DFT results

Mn3O2F2 (I41md)
functional: r2SCAN+U
density: 4.24 g/cm³
decomposition energy ΔEd (compound minus competing phases): 57 meV/atom

SnO (I41/a)
functional: PBE
mean atomic volume: 22.1 Å³/atom
expt.: SnO (P4/nmm): volume 17.46 Å³/atom (diffraction)

RbNaTe (Pbca)
functional: r²SCAN
calculated energy gap: 2.45 eV

Cs3Cu3P2 (R-3m)
functional: HSE06
calculated minimum direct band gap: 2.06 eV
density: 4.58 g/cm³
decomposition energy ΔEd (compound minus competing phases): -55 meV/atom

thiogallate-type CdAl2Se4
functional: r2SCAN+rVV10
density: 4.48 g/cm³
decomposition energy ΔEd (compound minus competing phases): -40 meV/atom
cohesive energy Ec: 3.76 eV atom⁻¹
expt.: density 4.5 g/cm³ (tetragonal, chalcopyrite type, experimental)

Ag2Bi2SeS3 (R-3m)
functional: r²SCAN
mean atomic volume: 23.1 Å³/atom

Ce2W9O27 (Pmmm)
functional: r²SCAN
density: 7.64 g/cm³
cohesive energy Ec: 6.62 eV atom⁻¹
density of states at the Fermi level: 0.168 per eV per atom

Tl2PtF6 (P-3m1)
functional: r2SCAN+rVV10
mean atomic volume: 15.7 Å³/atom

Ca2La2InI5 (C2/m)
functional: optB86b-vdW
magnetization M: 0.00 μB/atom

Mg2FeSb2 (I-42d)
functional: r²SCAN
density: 4.21 g/cm³
cohesive energy Ec: 2.78 eV atom⁻¹

Ce2Mn2Zn15 (R-3m)
functional: r²SCAN
ΔHf: -0.25 eV atom⁻¹

Na5InS4 (P2_1/m)
functional: r²SCAN
mean atomic volume: 23.2 Å³/atom

CaVHO2 (P4/mmm)
functional: r2SCAN linear response, mean field
T_N^MFA (linear response): 818 K

CsLuMgO3 (Cmcm)
functional: HSE06
calculated energy gap: 5.07 eV

BaSeF (Cmce)
functional: r2SCAN+rVV10
mean atomic volume: 25.2 Å³/atom

Sc4UN5 (I4/mmm)
functional: r²SCAN
maximum atomic magnetic moment μ_max: 0.90 μ_B
μ_0M_s: 0.00 T
absolute spin polarisation at the Fermi level: 0.0 %
energy by which FM order is favored over the best competing order: -4 meV per magnetic atom